Calculated properties

crystal  symmetry  case  measured  method  cell volume per atom [Å^3/atom]
Mo2 Ta1  No. 63  -  -  EAM (force field)  16.3
C1 N1 Zr4  No. 65  (010) plane strained biaxially by -1%  -  DFT (PBEsol)  16.0
CuSnBiTe  R3m  -  -  PET-MAD-S 1.6 (machine-learned potential)  31.6
ordered Mg0.8Zn0.2S0.4Te0.6  No. 160  -  -  DFT (PBEsol)  27.7
Al1 Mo5  No. 65  -  -  optB88-vdW  15.8
rock-salt VC  No. 225  -  volume = 9.14 Å³/atom (diffraction)  DFT (PBEsol)  8.7
Al2 N5 Sc2 Y1  No. 160  (0001) plane strained biaxially by +1.5%  -  DFT (r2SCAN)  11.0
Na1 P1 S2  No. 15  -  -  DFT (PBEsol)  21.1
ordered CaIn0.5Ga0.5N  No. 99  external pressure of 9 GPa  -  DFT (r2SCAN)  15.5
Zr3IrAu2Zn3  P-62m  -  -  r²SCAN+rVV10  17.3
Ti3MoAl2  P-3m1  -  -  PET-OMat-S (machine-learned potential)  16.1
Al2 Mo1  No. 59  -  -  hybrid DFT (HSE06)  15.3
K1 Na2 O4 V1  No. 121  external pressure of 2.5 GPa  -  PET-MAD-S 1.6 (machine-learned potential)  14.1
Ba1 Cu1 Sn3  No. 107  -  -  TM  25.8
Ag1 Cl4 In1  No. 82  -  -  DFT (PBEsol)  30.4
B1 MgTe  -  (001) plane strained biaxially by +1.5%  unstrained MgTe (P63mc): volume = 32.42 Å³/atom (diffraction)  PET-OMat-S (machine-learned potential)  27.2
Al3 Ni5  No. 65  (100) plane strained biaxially by +1%  -  PET-OMat-S (machine-learned potential)  11.7
Ag1 C2 N3  No. 62  (001) plane strained biaxially by +2%  unstrained Ag1 C2 N3 (Pnma): volume = 14.53 Å³/atom (diffraction)  DFT (r2SCAN)  14.9
Au1 V8  No. 139  -  -  HSE12  13.4
ScGaN2  P2/m  -1.2% biaxial strain in the (100) plane  -  DFT (PBEsol)  10.2
Mn1 Ni5  No. 65  -  -  DFT (r2SCAN)  11.0
Ag5 Cu1  No. 47  -  -  hybrid DFT (HSE06)  16.8
ordered Sc3Si0.5Ge0.5C  No. 225  -  -  SevenNet-0 (machine-learned potential)  17.2
In2 S1 Sn1 Te2  No. 156  -  -  DFT (r2SCAN)  28.7